With DFT (PBEsol), we obtain for Ag2Pd3Zn (space group P4/mmm) an atomic volume of 14.9 Å^3/atom.
With HSE06+D3(BJ), we obtain for HfTeSe (space group C2/m) a calculated bandgap energy of 0.35 eV.
Calculations on Ba4Mg3ZnGe4 (space group I-42m) with r2SCAN+SOC yield a density of states within about 0.4 eV of the Fermi energy of 0.124 states/eV per atom.
Calculations on AgSr2P (space group R-3m) with DFT (PBEsol) (remark: without LO-TO splitting) yield a top zone-centre optical mode of 213 cm-1.
Calculations on Ni8SnGe (space group C2/m) with DFT (r2SCAN) (remark: without LO-TO splitting) yield a top zone-centre optical mode of 318 cm-1.
With hybrid DFT (HSE06), we obtain for In6PSb5 (space group C222) (at p = 1 GPa) a calculated bandgap energy of 0.46 eV.
Calculations on Sc7ZrSb4 (space group I-42m) with DFT (r2SCAN) yield an atomic volume of 23.2 Å^3/atom.
Calculations on HfZrTiTeS5 (space group P1) with rVV10 yield a formation energy per atom of -1.45 eV/atom.
With DFT (PBEsol), we obtain for MnCo4Tl2In (space group Pmmm) a lowest zone-center optical phonon frequency (negative if imaginary) of 53.76 cm-1.
With hybrid DFT (HSE06), we obtain for calcium thioaluminate (CaAl2S4) (space group Cccm) a calculated direct band gap of 4.897 eV. In experiments on CaAl2S4 (Fddd), the band gap is 4.83 eV (single crystal, 13 K, optical absorption).
With DFT (r2SCAN), we obtain for HfMoGe (space group Pnma) (+0.5% uniaxial strain along [010]) a density of states within about 0.4 eV of the Fermi energy of 0.415 states/eV per atom, an E(ε) − E(0) of 0.190 meV per atom and a uniaxial stress (tension positive) of 0.744 GPa.
Calculations on VZrN2 (space group P-6) with DFT (r2SCAN) yield a density of states within about 0.4 eV of the Fermi energy of 0.448 states/eV per atom.
With rev-vdW-DF2, we obtain for Mo2Si2C (space group P6_3/mmc) a density of states within about 0.2 eV of the Fermi energy of 0.464 states/eV per atom.
With DFT (r2SCAN), we obtain for stannite-type HgCu2GeS4 a lowest zone-center optical phonon frequency (negative if imaginary) of 44.50 cm-1, a direction-averaged lattice contribution to the thermal conductivity at 300 K of 1.966 W m⁻¹ K⁻¹, a κph(300 K) perpendicular to the c axis of 2.264 W m⁻¹ K⁻¹ and an average κL at 300 K (isotopically pure) of 1.980 W m⁻¹ K⁻¹.
Calculations on magnesia (MgO) (space group P4_2/mnm) (uniaxial strain ε = -1% along [110]) with DFT (PBEsol) yield a calculated direct band gap of 3.382 eV. Experiment gives unstrained MgO (rocksalt, Fm-3m) a band gap of 7.5 eV (approximate value).
With hybrid DFT (HSE06), we obtain for AgFeBa2O6 (space group Fm-3m) (remark: not the ground state) a lowest zone-center optical phonon frequency (negative if imaginary) of -142.4 cm-1.